Calculations on a monoclinic SnGeSb2Te5(010) slab (space group Cm) (film thickness 9.1 Å) with PBE yield a vacuum work function of 4.41 eV.
Calculations on the (001) surface of RuPt4 (space group Immm) (6.9 Å film) with PBE yield a vacuum work function of 4.77 eV.
Calculations on a hcp Y(10-10) slab (film thickness 15.6 Å) with r²SCAN+rVV10 yield a vacuum work function of 3.46 eV. In the lab, Y (P63/mmc) shows a work function of 3.1 eV (photoelectric measurement).
Calculations on a sheet of monoclinic TaZrS4 (space group P2/m) (number of layers: 2) with PBEsol yield a vacuum work function of 5.36 eV.